When orthorhombic Ho8CoCu8Pb7 (Fmm2, no. 42) is calculated with r2SCAN, the volume is 21.5 A^3/atom.
When γ-brass Au5Cd8 is calculated with r2SCAN, the volume is 19.2 A^3/atom.
We ran r2SCAN on tetragonal SmCuAl3 (I4mm, no. 107) and found that its volume is 18.5 A^3/atom.
We ran r2SCAN on zircon-type TmAsO4 and found that its volume is 12.6 A^3/atom.
When orthorhombic LaNbN2 (Pnma, no. 62) is calculated with r2SCAN, the volume is 14.1 A^3/atom.
When monoclinic Na3B5O8S (P21/c, no. 14) is calculated with r2SCAN, the volume is 11.5 A^3/atom. Measurements on it find a volume of 11.42 Å³/atom (diffraction).
When tetragonal Sc4SnTe3 (I4/mmm, no. 139) is calculated with r2SCAN+rVV10, the volume is 25.2 A^3/atom.
When Na2HgPb (Cmcm) is calculated with r2SCAN+rVV10, the volume is 27.9 A^3/atom.
When orthorhombic TiNiSi (Pnma) is calculated with r2SCAN, the volume is 13.0 A^3/atom. In experiments on it, the volume is 13.19 Å³/atom (diffraction).
We ran r2SCAN on orthorhombic Pt5Ge (Cmmm, no. 65) and found that its volume is 15.2 A^3/atom.
When cubic Sc6Ru7Al16 (Fm-3m, no. 225) is calculated with PBEsol, the volume is 15.9 A^3/atom.
When tetragonal CaZnBi2 (I4/mmm, no. 139) is calculated with r2SCAN+rVV10, the volume is 27.1 A^3/atom.